## SnO (Pmn21), +3.6% shear strain between [001] and [010]
r2SCAN meta-GGA results
harmonic average of the effective mass of holes over crystal directions: 0.718 m₀

## LiLa₂FeO₆ (R3̄), -0.75% [0001] uniaxial strain
SevenNet-0 (machine-learned potential) results
remark: not the ground state
atomic volume: 11.7 Å3/atom

## Rh₂CoAl₃ (P4/mmm)
PET-OMat-S (machine-learned potential) results
c44: 113.9 GPa
Poisson's ratio (Voigt–Reuss–Hill average): 0.271
speed of sound (longitudinal, polycrystalline): 6.516 km s⁻¹
polycrystalline transverse sound velocity: 3.651 km s⁻¹
Debye temperature (elastic): 515.8 K

## Ni₃HgAlGa (Pmmm), (001) plane strained biaxially by -0.5%
GGA-PBEsol results
atomic volume: 12.8 Å3/atom

## La2Fe4AsPN2 (Amm2), no spin
GGA-PBEsol results
atomic volume: 13.5 Å3/atom

## LiGeBiSe₃ (Cm)
MS1 results
remark: doubtful: it includes the strain energy of another functional's geometry
heat of formation: -0.50 eV atom⁻¹

## CdSnZn₂Te₄ (I4̄), under biaxial strain of +1.5% in the (001) plane, other dimensions fixed
CAM-B3LYP results
computed band gap: 3.09 eV

## Ba₄AgAu₂Bi (R3̄m)
PET-OMat-S (machine-learned potential) results
remark: without LO-TO splitting
highest optical phonon frequency at Γ: 86 cm-1

## Hf₂ZrTiN₄ (C2/m), under biaxial strain of +3% in the (100) plane, other dimensions fixed
SCAN results
density of states within about 0.2 eV of the Fermi energy: 0.389 states/eV per atom

## SrCuBi (P6̄m2)
PET-MAD-S 1.6 (machine-learned potential) results
bulk modulus B: 46 GPa

## Mn₃Fe₃Co₂Ni₂ (P4mm), under biaxial strain of -2.25% in the (001) plane, other dimensions fixed
GGA-PBEsol results
remark: doubtful
density of states within about 0.2 eV of the Fermi energy: 1.373 states/eV per atom
spin polarisation of the electronic states near the Fermi level: 14.28 %
largest local spin magnetic moment μ_spin: 2.034 μB
strain energy: 14.47 meV atom⁻¹
mean biaxial stress (tension positive): -11.28 GPa

## WAl₅ (R32)
r²SCAN+SOC results
density of states within about 0.2 eV of the Fermi energy: 0.250 states/eV per atom

## HP1-SiS₂ (P2₁/c)
HSE06+D3 results
effective mass of electrons: 0.64 m₀

## YScH₂ClI₃ (P3m1)
r²SCAN+D3(BJ) results
atomic volume: 23.4 Å3/atom

## Mg2SnGeO4 (Cm)
GGA-PBEsol results
atomic volume: 12.8 Å3/atom

## Ga₂Te₅ (Cmc2₁), -0.8% [100] uniaxial strain
N12 results
computed minimum direct energy gap: 0.888 eV
observed: Ga2Te5 (I4/m): smallest direct gap = 1.36 eV (film, optical absorption corrected for scattering)

## Ni₅AgSe (P4/mmm)
GGA-PBEsol results
density of states within about 0.2 eV of the Fermi energy: 0.930 states/eV per atom
Hill-averaged shear modulus GH: 53.66 GPa
aggregate Young's modulus Y (VRH): 146.3 GPa
c11: 219.4 GPa
c12: 164.2 GPa
c13: 153.3 GPa

## WSeS (C2/m), C2/m order with 55% unlike pairs
PET-OMAD-S+D3(BJ) (machine-learned potential) results
atomic volume: 17.8 Å3/atom

## Mg₂Fe₂Ge₂N (C2/m)
r2SCAN meta-GGA results
atomic volume: 14.1 Å3/atom

## Fe₅GaIn₂ (P4/mmm), pressurized to 15 GPa
r2SCAN meta-GGA results
change in cell volume: -9.576 %

## Ba2MnS4 (Fmmm)
HSE06 hybrid DFT results
remark: not the ground state
largest local spin magnetic moment μ_spin: 3.576 μB

## ReCl6 (P-31m), +2% biaxial strain in the (0001) plane
r²SCAN+rVV10 results
density of states within about 0.2 eV of the Fermi energy: 0.509 states/eV per atom
spin polarisation of the electronic states near the Fermi level: 99.86 %
largest local spin magnetic moment μ_spin: 0.930 μB
strain energy: 1.778 meV atom⁻¹
mean biaxial stress (tension positive): 0.770 GPa

## VPt3Zn2 (P4/mmm)
RPA@r²SCAN results
remark: doubtful: it includes the strain energy of another functional's geometry
heat of formation: -0.63 eV atom⁻¹

## LaRuFeSi₂ (I4̄m2)
HSE06 hybrid DFT results
computed band gap: 0.00 eV